DFT results

When a sheet of 3R-MoSe2 (number of layers: 1) is calculated with PET-OMat-S+D3(BJ) (machine-learned potential), the ΔH_f is -0.58 eV atom⁻¹.

When B8ScY3 (#191) is calculated with GGA-PBEsol, the volume per atom is 11.3 Å³ per atom.

We ran WC on AgMgZn (Cmcm) and found that its electronic DOS in a window of about ±0.4 eV centered on the Fermi energy is 0.284 states/eV per atom.

When a (0001) film of CrSn2 (thickness of about 7 Å, with substitution of the outermost Cr by Mo) is calculated with GGA-PBE, the net spin moment is 0.52 Bohr magnetons per atom.

We ran HSE06@PBE on a sheet of 4H-S2Sn (number of layers: 1) and found that its calculated smallest direct gap is 2.665 eV. As measured, bulk S2Sn (P-3m1) has a smallest direct gap of 2.88 eV (optical measurement).

When CdO4Zn3 (#221) is calculated with PBE+D3(BJ) (remark: doubtful: it includes the strain energy of another functional's geometry), the ΔH_f is -1.17 eV atom⁻¹.

When CdI2-type Br2Mg is calculated with PBE+D3(BJ), the volume per atom is 26.3 Å³ per atom.

We ran GGA-PBEsol on germanium substituting for phosphorus in B2NP (#160) (1/7 substitution) and found that its a-axis length is 2.883 Å, its lattice parameter c is 14.62 Å, its average of the 4 shortest interatomic distances from the doping site is 1.966 Å and its relative change in volume per atom is 0.733 %.

When AgAuCu2La4Se8 (#3) is calculated with BLYP, the m_e* is 0.43 m_e.

When scheelite O4SrW(0 0 1) surface (11.8 Å thin film) is calculated with optB86b-vdW (remark: doubtful: it includes the strain energy of another functional's geometry), the surface energy γ is 0.65 J/m².

When a (11-20) film of ZrB2 (about 8 Å thick, with Sc for the outermost Zr) is calculated with rev-vdW-DF2, the E_vac − E_F is 3.96 eV.

When CrB-type BV(0 0 1) surface (7.4 Å thin film) is calculated with GGA-PBE, the E_vac − E_F is 3.97 eV.